First-principles data

Task: estimate the r2SCAN meta-GGA result for Ag2CdGeS2Se2 (Fmm2).
Answer: calculated energy gap 0.5 eV

Task: estimate the HSEsol result for Mg2GdAu (I4/mmm).
Answer: calculated energy gap 0.0 eV

Q: What does HSEsol+SOC give for Ti3MoCo2Si3 (Amm2)?
A: The calculated energy gap is 0.0 eV.

Task: estimate the evGW@r2SCAN result for Ag2PbSiO4 (I-4) (at 12 GPa).
Answer: calculated energy gap 2.3 eV

Q: What does SCAN give for Zr8In4Cd3Ga (I4/mmm) (-1.5% uniaxial strain along [001])?
A: The calculated energy gap is 0.0 eV.

Q: What does HSE06 hybrid DFT give for PbSn4MgSe6 (P2/m)?
A: The calculated energy gap is 0.0 eV.

Task: estimate the DFT-LDA result for V5Ir (Cmmm).
Answer: calculated energy gap 0.0 eV

Task: estimate the rMS-RPBEl result for Sr2PtHg (R3m).
Answer: calculated energy gap 0.0 eV

Q: What does HSE06 hybrid DFT give for MnIr8 (I4/mmm)?
A: The calculated energy gap is 0.0 eV.

Task: estimate the HSE06+D3(BJ) result for Sb2S3 (P21/m).
Answer: calculated energy gap 1.5 eV
Measurements on Sb2S3 (orthorhombic layered stibnite, Pnma) find a band gap of 1.73 eV (single crystal, UV-visible absorption).

Q: What does HSE06 hybrid DFT give for Nb4ZrFe5 (P4/mmm) (at 6 GPa)?
A: The calculated energy gap is 0.0 eV.

Q: What does HSE06 hybrid DFT give for Ga (Im-3m)?
A: The calculated energy gap is 0.0 eV.
When Ga (phase not stated) is measured, the band gap is 0 eV (a metal, no gap).

Task: estimate the HSE12s result for LaLuP2 (P4/mmm).
Answer: calculated energy gap 0.0 eV

Task: estimate the BLYP result for Bi2AlS4I (C2/m).
Answer: calculated energy gap 1.5 eV

Task: estimate the LC-ωPBE result for C9H7N3OTe (P-1).
Answer: calculated energy gap 8.2 eV

Q: What does HSE06 hybrid DFT give for MgInGaSiO6 (R3)?
A: The calculated energy gap is 4.8 eV.

Q: What does DFT-LDA give for Cs2RbFeF6 (I4/m) (spins ferromagnetic)?
A: The calculated energy gap is 1.1 eV.

Q: What does DFT (PBEsol) give for NbFe2Si (Fm-3m)?
A: The calculated energy gap is 0.0 eV.

Q: What does r2SCAN+SOC give for CoRhCl6 (R-3)?
A: The calculated energy gap is 0.0 eV.

Q: What does r2SCAN0 give for alpha-O (C2/m) (-1.5% biaxial strain in the (100) plane)?
A: The calculated energy gap is 5.6 eV.

Q: What does HSE06 hybrid DFT give for Co3Si (P63/mmc) (+1.5% uniaxial strain along [1-100])?
A: The calculated energy gap is 0.0 eV.
Experiment gives unstrained Co3Si (phase not stated) a band gap of 0 eV (metallic, no gap).

Task: estimate the DFT (PBEsol) result for LaLi3Al2 (P6/mmm).
Answer: calculated energy gap 0.0 eV

Task: estimate the HSE06+D3 result for CdI2-type NiO2 (+2.25% shear strain between [11-20] and [1-100]) (remark: doubtful: the k-points may have missed a band edge, or a crossing of bands).
Answer: calculated energy gap 2.6 eV

Q: What does BEEF-vdW give for MgSn3C4N8 (R-3m)?
A: The calculated energy gap is 1.0 eV.

Task: estimate the HSE06+D3(BJ) result for C51H33Cl3O4S4 (P1) (at 2 GPa) (remark: doubtful: the cell isn't fully relaxed).
Answer: calculated energy gap 3.4 eV

Q: What does DFT (PBEsol) give for NbMoW2Ru4Co8 (I4mm)?
A: The calculated energy gap is 0.0 eV.

Q: What does PBEsol+DMFT give for Zr3Ni4Ge4 (Immm) (-2.4% biaxial strain in the (001) plane)?
A: The calculated energy gap is 0.0 eV.

Q: What does revM06 give for Ge2H6Zn (P21/c)?
A: The calculated energy gap is 4.7 eV.

Task: estimate the MS-PBEl result for Sr3PbTi2O9 (P-3m1) (on the lattice of Sr3PbSn2O9).
Answer: calculated energy gap 1.6 eV

Task: estimate the optB86b-vdW result for C18H8B2N4O4 (P-1).
Answer: calculated energy gap 0.5 eV

Q: What does HSE06 hybrid DFT give for ordered Hf0.25Ti0.75O2 (P422) (on the lattice of HfZr3O8)?
A: The calculated energy gap is 3.3 eV.

Q: What does SOGGA give for Co2Rh3Al3 (P4/mmm)?
A: The calculated energy gap is 0.0 eV.